Calculated properties

| Formula | Space group | System | Functional | Remark | Result | experiment |
|---|---|---|---|---|---|---|
| monoclinic Sn$_{2}$S$_{3}$Se | No. 8 | nanosheet, 2-layer slab | HSE06@PBE | - | calculated band gap 1.75 eV | - |
| monoclinic Zn$_{7}$S$_{5}$Te$_{2}$ | No. 8 | - | HSE06 hybrid DFT | - | calculated widest gap near the Fermi level 1.921 eV; calculated gap between filled and empty levels 1.921 eV | - |
| Mg2Zn3S4Se | I-4m2 | - | PBEsol+D3(BJ) | - | calculated smallest direct gap 2.395 eV | - |
| Mo4MnB2Si | Fmmm | Fe substituting for Mo, 1 in 16 | HSEsol | not the ground state | density of states within about 0.4 eV of the Fermi level 0.381 states/eV per atom; spin polarisation near the Fermi level 21.55 %; net spin moment of the cell 14.75 μB; largest spin moment on one atom 3.238 μB | - |
| trigonal Mg$_{4}$Zn$_{3}$NiO$_{8}$ | No. 156 | - | DFT (PBEsol) | - | density of states within about 0.4 eV of the Fermi level 0.218 states/eV per atom; spin polarisation near the Fermi level -98.93 %; largest spin moment on one atom 1.488 μB | - |
| tetragonal Pd$_{9}$Sn$_{2}$Bi | No. 123 | - | MS2 | - | density of states within about 0.4 eV of the Fermi level 0.364 states/eV per atom | - |
| tetragonal In$_{5}$P$_{2}$As$_{3}$ | No. 119 | - | MVS | - | hole mass (harmonic mean over directions) 0.208 m_e | - |
| monoclinic zirconium silicate | No. 15 | - | DFT (PBEsol) | doubtful: it relaxed to a cell whose proportions differ from the given one's by over 8% | volume 9.8 Å³ per atom | ZrSiO4 (I41/amd): volume = 10.94 Å³/atom (diffraction) |
| orthorhombic Zr$_{4}$N$_{3}$O | No. 65 | - | DFT (PBEsol) | - | density of states within about 0.4 eV of the Fermi level 0.345 states/eV per atom; shear modulus (Hill average) 134.8 GPa; Young's modulus (Hill average) 342.3 GPa; highest zone-centre vibration of the computed cell 609.2 cm⁻¹; Poisson's ratio (Hill average) 0.270; longitudinal speed of sound in a polycrystal 7.585 km/s | - |
| monoclinic Sc$_{4}$AsPSe$_{2}$ | No. 10 | - | r2SCAN+D3(BJ) | doubtful: it includes the strain energy of another functional's geometry | energy of mixing from Sc2AsSe and Sc2PSe in the R-3m structure 2.110 meV/atom | - |
| tetragonal TiSi$_{4}$C$_{5}$ | No. 82 | - | DFT (PBEsol) | - | calculated widest gap near the Fermi level 1.795 eV; calculated gap between filled and empty levels 1.795 eV | - |
| HfZrMo | - | (100) slab, thickness of about 8 Å, with substitution of the outermost Zr by Sc | r2SCAN meta-GGA | - | density of states within about 0.2 eV of the Fermi level 1.258 states/eV per atom | - |
| rhombohedral RbYIn$_{2}$I$_{6}$ | No. 146 | - | DFT-LDA | - | volume 42.4 Å³ per atom | - |
| Cr2Rh5 | - | (001) film, about 10 Å thick ({11-23} on the underlying hexagonal axes) | rev-vdW-DF2 | - | density of states within about 0.2 eV of the Fermi level 1.275 states/eV per atom; spin polarisation near the Fermi level 10.15 %; largest spin moment on one atom 2.347 μB | - |
| tetragonal HfNbIn(110) slab | No. 107 | film thickness 7.5 Å | HSE06 hybrid DFT | - | work function 4.44 eV | - |
| tetragonal La$_{2}$Ni$_{3}$MnGe$_{4}$ | No. 115 | Al on the Ge site (site 1 of 3), 1 out of 16 | r2SCAN meta-GGA | - | substitution energy 0.00 eV | - |
| YVO4 | C2/c | Ta substituting for Y, 1 in 4 | r2SCAN meta-GGA | - | net spin moment of the cell 2 μB; largest spin moment on one atom 0.891 μB | - |
| monoclinic AgNCO | No. 11 | Br on the C site, 1 out of 8 | rVV10 | - | net spin moment of the cell 1 μB; largest spin moment on one atom 0.248 μB | - |
| tetragonal SrAuP(100) slab | No. 119 | film thickness 6.4 Å | r2SCAN+SOC | doubtful: it includes the strain energy of another functional's geometry | surface energy 1.01 J/m² | - |
| cubic Au$_{4}$In$_{7}$Bi | No. 215 | neutral vacant In site (site 2 of 3), calculated in a cell of 24 atoms | r2SCAN meta-GGA | - | mean outward shift of the defect site's first shell of neighbours 0.051 Å; largest shift of a host atom 0.139 Å | - |
| monoclinic FrRbK$_{2}$Br$_{3}$Cl | No. 6 | - | r2SCAN meta-GGA | - | mean electron effective mass 0.39 electron masses | - |
| tetragonal BeCu$_{2}$SiS$_{4}$ | No. 121 | I on the S site, 1 out of 20 | CAM-B3LYP | - | calculated widest gap near the Fermi level 3.967 eV; calculated gap between filled and empty levels 3.967 eV; net spin moment of the cell 1 μB; largest spin moment on one atom 0.277 μB | - |
| CaGeO3 perovskite | Pnma | - | MGGAC | - | calculated widest gap near the Fermi level 3.325 eV; calculated gap between filled and empty levels 3.325 eV | - |
| orthorhombic WMoRh$_{2}$Co$_{4}$ | No. 38 | - | optPBE-vdW | - | density of states within about 0.4 eV of the Fermi level 0.839 states/eV per atom; spin polarisation near the Fermi level -2.62 %; largest spin moment on one atom 0.506 μB | - |